Simulation summary

Formula  Symmetry  System  Theory  Largest spin moment on one atom [μB]  experiment
EuSrHfZrO6  F-43m  -  LAK  6.513  -
rutile-type cobaltous fluoride  -  (001) biaxial strain, ε_∥ = +1.6%, ε_⊥ = 0  LDA  2.651  unstrained CoF2 (rutile, P42/mnm): ordered moment 2.57 μB (powder, for Co, neutron diffraction)
GdY2N3  P-3m1  -  LDA  7.080  -
MnZn3P2O9  C2/m  -  PBE+U  4.660  -
CrMnSnO6  P42nm  -  r2SCAN  2.930  -
Eu6Pd6Si17  I-42m  -  PBE+U  6.680  -
Sr2LaRuO6  R-3  (11-20) in-plane biaxial strain of -1.5%  PBE0@PBE  2.013  -
Li2FeO3  Cmc21  (100) in-plane biaxial strain of -1%  LDA+U  3.317  -